Computed values

According to WC, B1 InN has a bulk modulus of 172 GPa. Measurements on InN (Fm-3m) find a bulk modulus of 170 GPa.

According to MEAM (force field), CoFe₇ (P2/m) has a bulk modulus of 183 GPa.

According to PET-OMat-S (machine-learned potential), Ni₃Co₅SiGe₃ (P3m1) has a bulk modulus of 165 GPa.

According to rev-vdW-DF2, BN (P-6m2) has a bulk modulus of 140 GPa. Experiment gives BN (zinc blende, F-43m) a bulk modulus of 400 GPa (300 K).

According to PBEsol+U, cubic CrPbO₃ (on the lattice of PbTiO3) has a bulk modulus of 120 GPa. Experiment gives CrPbO3 (cubic perovskite, low-pressure phase, Pm-3m) a bulk modulus of 59 GPa (298 K, equation-of-state fit with pressure derivative fixed at 4, high-pressure XRD).

According to WC, B2 ZnAu has a bulk modulus of 142 GPa. As measured, it has a bulk modulus of 138.4 GPa (single crystal, from measured elastic constants).

At the MACE-MPA-0 (machine-learned potential) level, AlGa₂P₂N (P3m1) shows a bulk modulus of 99 GPa.

At the DFT (PBEsol) level, rock-salt KI shows a bulk modulus of 12 GPa. Experiment gives it a bulk modulus of 11.6 GPa (275 K, isothermal).

According to GFN1-xTB (tight binding), WNbS3Se (Cm) has a bulk modulus of 61 GPa.

According to PET-OMat-S (machine-learned potential), VW2Si6 (C2/m) has a bulk modulus of 198 GPa.

At the SevenNet-l3i5 (machine-learned potential) level, ZnCdCa₂Se₄ (P4/mmm) shows a bulk modulus of 54 GPa.

According to r2SCAN meta-GGA, VHf₃C₄ (Pm-3m) has a bulk modulus of 259 GPa.

According to DFT (PBE), SnSi₃O₈ (Immm) has a bulk modulus of 233 GPa.

According to DFT (PBEsol), AuNa₃ (Fm-3m) has a bulk modulus of 22 GPa.

According to DFT (PBE), Ba2TiSnO6 (P4/mmm) (on the lattice of Sr2TiSnO6) has a bulk modulus of 194 GPa.

According to rigid-ion Morse (force field), ZrGeO₄ (Cmmm) has a bulk modulus of 275 GPa. When ZrGeO4 (I41/a) is measured, the bulk modulus is 238 GPa (high-pressure angle-dispersive powder X-ray diffraction).

According to PET-MAD-S 1.6 (machine-learned potential), InAs (Immm) has a bulk modulus of 62 GPa. As measured, InAs (4-coordinated, F-43m) has a bulk modulus of 59.2 GPa.

At the r2SCAN meta-GGA level, rock-salt HfC shows a bulk modulus of 253 GPa. Experiment gives it a bulk modulus of 241 GPa (298 K).

According to MACE-MPA-0 (machine-learned potential), MgZn4O5 (Cm) has a bulk modulus of 127 GPa.

According to DFT (PBEsol), PbCs₂O₃ (Cmcm) has a bulk modulus of 41 GPa.

At the PBE+D3 level, Ga₄SbAs₃ (P-43m) shows a bulk modulus of 57 GPa.

At the MACE-MPA-0 (machine-learned potential) level, PdBaO₂ (P4/mmm) shows a bulk modulus of 84 GPa.

According to DFT (PBE), Li₂Na₂TeSe (R3m) has a bulk modulus of 25 GPa.

At the MACE-MPA-0 (machine-learned potential) level, Ni₂CoFe₃B₆ (Amm2) shows a bulk modulus of 244 GPa.

According to DFT (PBEsol), Pt (Fm-3m) has a bulk modulus of 284 GPa. In the lab, it shows a bulk modulus of 278.3 GPa (fcc).

According to PET-OMat-S (machine-learned potential), SnSi₂Ge₃ (I-4m2) has a bulk modulus of 60 GPa.

According to rVV10, GeSc₄Te₇ (P-3m1) has a bulk modulus of 33 GPa.

At the DFT-LDA level, MnSi₂ (I4/mcm) shows a bulk modulus of 203 GPa.

At the DFT (PBE) level, Be12Ni (I4/mmm) shows a bulk modulus of 123 GPa.

At the SevenNet-0+D3(BJ) (machine-learned potential) level, K2PbGeO4 (C2) shows a bulk modulus of 36 GPa.

At the SevenNet-0 (machine-learned potential) level, InGaAlP3 (Cm) shows a bulk modulus of 73 GPa.

According to r2SCAN meta-GGA, ZnO (F-43m) has a bulk modulus of 150 GPa. As measured, ZnO (wurtzite, P63mc) has a bulk modulus of 139 GPa (low-temperature limit).